First-principles data

Task: estimate the GW (G0W0 from PBE) result for 2H-tungsten(IV) selenide [P6$_{3}$/mmc] (+2% biaxial strain in the (0001) plane).
Answer: calculated VBM–CBM gap 1.2 eV
In experiments on unstrained WSe2 (2H, P63/mmc), the band gap is 1.2 eV.

Q: What does GW (G0W0 from PBE) give for CdS [P63/mmc] (at 3 GPa)?
A: The calculated VBM–CBM gap is 1.3 eV.
In experiments on CdS (wurtzite, P63mc) at ambient pressure, the band gap is 2.41 eV (direct).

Task: estimate the DFT-PBE result for YPt2Pb2 [I4/mmm].
Answer: calculated VBM–CBM gap 0.0 eV

Task: estimate the HSE06+D3(BJ)-ATM result for wurtzite aluminium nitride [P6$_{3}$mc] (on the lattice of GaN).
Answer: calculated VBM–CBM gap 4.5 eV
In experiments on unstrained AlN (adamantine, P63mc), the band gap is 6.2 eV (300 K).

Q: What does DFT (LDA) give for SnWS2Se2 [P2/m] (at 2 GPa)?
A: The calculated VBM–CBM gap is 0.0 eV.

Q: What does PBE0 give for Ge3N4 [P31c] (+3% biaxial strain in the (0001) plane)?
A: The calculated VBM–CBM gap is 3.9 eV.

Q: What does RPBE give for InBAsSb [R3m] (at 1 GPa)?
A: The calculated VBM–CBM gap is 0.0 eV.

Task: estimate the DFT-r2SCAN result for ordered HgS$_{0.5}$Se$_{0.5}$ [P-4m2] (+1% uniaxial strain along [001], other dimensions held).
Answer: calculated VBM–CBM gap 0.0 eV